First-principles data

When a 2D slab of TaSe2 (P6_3/mmc, No. 194) (4L) is calculated with r2SCAN+rVV10, the work function is 5.58 eV. Experimentally, TaSe2 (P63/mmc) has a work function of 5.5 eV (film, 4 layers, in-situ ultraviolet photoemission).
We ran DFT (r2SCAN) on the (001) surface plane of Mg4Ni3 (C2/m, No. 12) (5.3 Å thick layer) and found that its work function is 4.03 eV.
When a (110) film of NiPd (about 8 Å thick ({100} on the underlying cubic axes), with Au for the outermost Ni) is calculated with DFT-PBE, the work function is 5.12 eV.
When the (001) surface plane of bcc In (7.4 Å thick layer) is calculated with DFT-PBEsol (remark: doubtful), the work function is 4.11 eV. As measured, In (phase not stated) has a work function of 4.12 eV (polycrystal or average over low-index faces).
We ran DFT-PBE on the (001) surface plane of orthorhombic NiGe (Pnma, No. 62) (11.5 Å thick layer) and found that its work function is 4.35 eV.
When the (11-20) surface of NbSbF (R3m) (4.6 Å film) is calculated with DFT-PBEsol, the work function is 3.79 eV.
When the (0001) surface plane of Cu2HfP2 (P-3m1, No. 164) (6.1 Å thick layer) is calculated with DFT (r2SCAN) (remark: doubtful), the work function is 4.12 eV.
We ran vdW-DF-cx on the (100) surface plane of Z phase (NbCrN) (6.0 Å thick layer) and found that its work function is 3.60 eV.